DFT (LDA) predicts that SnCuO2 (P4mm) (remark: doubtful: it relaxed to a cell whose proportions differ from the given one's by over 8%) has a B_0 of 60 GPa.
PET-OMat-S (machine-learned potential) predicts that Al2FeLa3O9 (P4/mmm) has a B_0 of 156 GPa.
SevenNet-0+D3(BJ) (machine-learned potential) gives LaNdO3 (P3m1) a B_0 of 118 GPa.
PET-OMat-S (machine-learned potential) gives B4Co2FePt (Pm) a B_0 of 283 GPa.
Experiment gives unstrained HgSe (zincblende, F-43m) a bulk modulus of 51.7 GPa. PBE+U predicts that tiemannite (HgSe) (using the CdSe cell parameters) has a B_0 of 50 GPa.
PET-OMat-S (machine-learned potential) gives Li2Pd7Pt7 (Cm) a B_0 of 171 GPa.
Experiment gives CoSi (P213) a bulk modulus of 207 GPa. MACE-MPA-0 (machine-learned potential) predicts that CsCl-type CoSi (remark: doubtful: the cell is unstable against strain in DFT) has a B_0 of 264 GPa.
SevenNet-l3i5 (machine-learned potential) gives CoIrNiTi (Pmmm) a B_0 of 193 GPa.
DFT-PBEsol predicts that In3N4Sc (Pm-3m) has a B_0 of 186 GPa.
SevenNet-0 (machine-learned potential) predicts that CN2Ti4 (I4/mmm) has a B_0 of 262 GPa.
MACE-MPA-0 (machine-learned potential) gives HfNbO6Pb2 (P4/mmm) a B_0 of 165 GPa.
EAM (force field) predicts that Fe6Co5Ni (Cmmm) has a B_0 of 177 GPa.
PET-OMat-S (machine-learned potential) gives CdNiO2 (R-3m) a B_0 of 157 GPa.
Experiment gives TeZn (zincblende, F-43m) a bulk modulus of 52.8 GPa (low-temperature limit). DFT-PBEsol gives B1 TeZn a B_0 of 64 GPa.
DFT-PBEsol gives La2O6PbSn (R-3) a B_0 of 93 GPa.
SevenNet-l3i5 (machine-learned potential) predicts that InGa2PAs2 (P3m1) has a B_0 of 57 GPa.
EAM (force field) predicts that PtNiCo2 (C2/m) has a B_0 of 194 GPa.
rigid-ion Morse (force field) predicts that O6Sc2SrZr (Pmc2_1) has a B_0 of 181 GPa.
MACE-MPA-0 (machine-learned potential) gives GeRu5Si2 (P2/m) a B_0 of 276 GPa.
MACE-MPA-0 (machine-learned potential) gives CrN7Ti3Zr3 (Cm) a B_0 of 235 GPa.
Measurements on SiO2 (P3121) find a bulk modulus of 37 GPa (α-quartz). BKS (force field) predicts that α-quartz SiO2 (P3121) has a B_0 of 41 GPa.
PET-OMat-S (machine-learned potential) gives Mo5N8W3 (C2/m) a B_0 of 350 GPa.
PET-MAD-S 1.6 (machine-learned potential) predicts that BaBeS4 (P21/c) has a B_0 of 48 GPa.
PET-OMat-S (machine-learned potential) predicts that CdHgSSe (P3m1) has a B_0 of 47 GPa.